Simulation summary

- NbLiP2 [#166]: DFT (PBEsol) volume 16 Å^3/atom
- MgS2 [#166]: DFT (PBE) Voigt–Reuss–Hill shear modulus 19.16 GPa, VRH Young's modulus 51.75 GPa, Poisson's ratio νH in the Hill approximation 0.350, speed of sound (longitudinal, polycrystalline) 5.969 km s⁻¹, aggregate shear-wave velocity VS 2.866 km s⁻¹, Debye temperature from elastic constants 347.9 K
- Hg4S3Se [P3m1]: DFT (PBEsol) bulk elastic modulus 57 GPa
- quartz (SiO2) [#154], +1% equibiaxial strain in (0001): Vashishta (force field) volume 13 Å^3/atom; vs expt.: unstrained SiO2 (P3121): volume 12.58 Å³/atom (diffraction)
- PtSiCSn [#156]: r2SCAN meta-GGA (remark: doubtful: it includes the strain energy of another functional's geometry) E_f 0.1 eV/atom
- Ti2SrCaO6 [#25], biaxially strained by -1.5% in the (001) plane, cell otherwise fixed: r2SCAN meta-GGA computed minimum direct band gap 2.827 eV
- Zn5MgSe6 [#146]: DFT (PBEsol) electron effective mass 0.11 mₑ
- Nb2BiGe2Sb [#99], +1.6% equibiaxial strain in (100): DFT-LDA density of states N(E) averaged over approximately EF ± 0.2 eV 0.302 states/eV per atom
- CdO [#225]: PBE+D3(BJ) (remark: doubtful) density of states N(E) averaged over approximately EF ± 0.4 eV 0.045 states/eV per atom
- Sc2Al2C2Si [R3m]: DFT-LDA (remark: doubtful: it includes the strain energy of another functional's geometry) E_f 0.1 eV/atom
- PtZrSi2 [#31]: DFT (PBEsol) computed band gap 0.0 eV
- wurtzite CuCl [P63mc]: PET-MAD-S 1.6+D3(BJ) (machine-learned potential) E_f -0.5 eV/atom; vs expt.: CuCl (F-43m): formation enthalpy -137 kJ/mol (298 K)
- Mn4NaF13 [#82]: PBE+U E_f -2.7 eV/atom
- W2Mo2GeSi7 [P4mm], -2.4% biaxial strain in the (001) plane: DFT (PBEsol) density of states N(E) averaged over approximately EF ± 0.4 eV 0.142 states/eV per atom
- InLiO2 [#166], uniaxially strained by +0.75% along [0001]: DFT (PBEsol) volume 11 Å^3/atom
- GeInSbSe4 [#119]: DFT (PBEsol) E_f -0.2 eV/atom
- Ti3NbO8 [#21]: DFT (PBE) longest O–neighbour distance in the first coordination sphere 2.022 Å
- SnTiPb2O6 [#225]: DFT (PBE) electron effective mass 0.29 mₑ
- TaNbW5Mo [R3m], +1.6% biaxial strain in the (0001) plane: r2SCAN+rVV10 computed band gap 0.0 eV
- BiBa4Sb [#107], biaxially strained by -3% in the (001) plane, cell otherwise fixed: AM05 (remark: doubtful) density of states N(E) averaged over approximately EF ± 0.2 eV 0.596 states/eV per atom
- NiCoFe6 [#123]: DFT (PBEsol) mass per unit volume 8.530 g cm⁻³, mean nearest-neighbor separation 2.424 Å, a 3.975 Å, c-axis lattice parameter 5.577 Å, mean bond length between the Co site and its 14 nearest neighbours 2.585 Å
- NbZr2Ta5Si4 [Cmm2]: MACE-MPA-0 (machine-learned potential) (remark: without LO-TO splitting) highest Γ-point phonon frequency 330 cm-1
- Mo6NdTe8 [#148]: DFT (PBEsol) magnetization M 0.2 μ_B/atom
- WSiC2 [P63mc], +3% uniaxial strain along [11-20], other dimensions held: r2SCAN meta-GGA density of states N(E) averaged over approximately EF ± 0.2 eV 0.313 states/eV per atom